DFT results

Fe6Rh2N (I4/mmm)
functional: DFT (r2SCAN)
calculated electronic band gap: 0.00 eV

CsAg3S2 (R-3m)
functional: HSEsol
calculated electronic band gap: 2.48 eV

chalcopyrite-type CuPN2
functional: r²SCANh
calculated electronic band gap: 3.00 eV

InSb2Se4Br (C2/m)
functional: hybrid DFT (HSE06)
calculated electronic band gap: 1.60 eV
lab value: band gap = 1.35 eV (UV-vis diffuse reflectance)

K4BaU3O12 (Im-3m)
functional: hybrid DFT (HSE06)
calculated electronic band gap: 3.91 eV

ordered Sr0.25Ca0.75S (Cmmm)
functional: HSEsol
calculated electronic band gap: 3.22 eV

MoGaGe (Fdd2)
functional: DFT (r2SCAN)
calculated electronic band gap: 0.00 eV

C2NS2Cl3 (P21/m)
functional: r²SCAN+rVV10
calculated electronic band gap: 1.15 eV

RbLuHfO4 (P21/m)
functional: hybrid DFT (HSE06)
calculated electronic band gap: 5.33 eV

SiHS (R-3)
functional: DFT (r2SCAN)
calculated electronic band gap: 3.45 eV

WOCl4 (I4)
functional: GW (G0W0@r²SCAN)
calculated electronic band gap: 3.61 eV

K2ZnBi2 (Ibam)
functional: hybrid DFT (HSE06)
calculated electronic band gap: 0.52 eV

KHB2O4 (P1)
functional: hybrid DFT (HSE06)
calculated electronic band gap: 6.20 eV

LaSb2O5N (Cm)
functional: hybrid DFT (HSE06)
calculated electronic band gap: 3.83 eV

M'-EuTaO4
functional: DFT (r2SCAN)
calculated electronic band gap: 0.78 eV

Fe2OsO6 (P-31m)
functional: r²SCAN+U
calculated electronic band gap: 0.00 eV

BaSrSF2 (P4/nmm)
functional: r²SCAN+rVV10
calculated electronic band gap: 3.67 eV

EuTiO3 (Imma)
functional: DFT (r2SCAN)
calculated electronic band gap: 0.00 eV

Cs3Au3P2 (Cmcm)
functional: hybrid DFT (HSE06)
calculated electronic band gap: 1.78 eV

TlScSe2 (R-3m)
functional: hybrid DFT (HSE06)
calculated electronic band gap: 1.03 eV

CuGe2P3 (Imm2)
functional: hybrid DFT (HSE06)
calculated electronic band gap: 0.33 eV
lab value: CuGe2P3 (phase not stated): band gap = 0.9 eV (298 K)

TlF (P63/m)
functional: DD-RSH-CAM with spin-orbit coupling
calculated electronic band gap: 4.65 eV

ZnIn2Br4 (P21)
functional: r²SCAN+rVV10
calculated electronic band gap: 2.85 eV

ordered K0.5Li0.5I (I-42d)
functional: r²SCAN+rVV10
calculated electronic band gap: 4.01 eV